Computed values

Crystal	Space group	System	measured	Method	Remark	Atomic volume [Å³/atom]
TiCoAl	P3m1	-	-	DFT-PBE	-	14.4
monoclinic Mo4SSe5Te2	Pm, #6	-2.25% strain applied along the [010] axis	-	PET-OMAD-S+D3(BJ) (machine-learned potential)	-	19.1
chalcopyrite LiGaTe2	I-42d	-	-	DFT-PBEsol	-	29.3
tetragonal mercurous chloride	I41/amd, #141	-	HgCl (I4/mmm): volume = 27.35 Å³/atom (diffraction)	DFT-PBE	doubtful: it relaxed to a cell whose proportions differ from the given one's by over 8%	30.9
tetragonal BaCaTi2O6	P4/mmm, #123	-	-	DFT-r2SCAN	-	12.1
orthorhombic NbSi4C5	Imm2, #44	at 4 GPa	-	GFN1-xTB (tight binding)	-	11.5
orthorhombic CuZnAlAs2	Pmmm, #47	-	-	DFT (LDA)	-	18.5
orthorhombic GeSi7	Pmm2, #25	at 2 GPa	-	DFT-PBEsol	-	19.9
HfMo2N3	C2/m	-0.8% uniaxial strain along [010]	-	DFT-PBE	-	10.6
rhombohedral AuZn	R-3m, #166	-	AuZn (Pm-3m): volume = 15.58 Å³/atom (diffraction)	vdW-DF-cx	-	16.0
trigonal Pb3Zn3Sb2WO14	P321, #150	-	-	DFT-PBE	-	16.0
BaAg2ZrTe4	Cmm2	-	-	DFT-PBE	-	35.5
orthorhombic NiGe	Pnma	-0.8% biaxial strain in the (001) plane	unstrained NiGe (Pnma): volume = 13.40 Å³/atom (diffraction)	DFT-PBE	-	13.6
Sc2BiAlO6	R3	-1% uniaxial strain along [0001]	-	DFT-PBEsol	-	11.7
Cd2TeSe	Cm	+1.5% uniaxial strain along [010]	-	DFT-PBE	-	32.8
tetradymite-type Sb2SeTe2	-	(0001) in-plane biaxial strain of +0.8%	unstrained Sb2SeTe2 (R-3m): volume = 30.32 Å³/atom (302 K, diffraction)	PET-OMat-S+D3(BJ) (machine-learned potential)	-	30.1